First-principles data

B2 PdMn was studied in WC (remark: not the ground state), where its volume equals 14.6 Å³/atom. In the lab, it shows a volume of 15.63 Å³/atom (diffraction).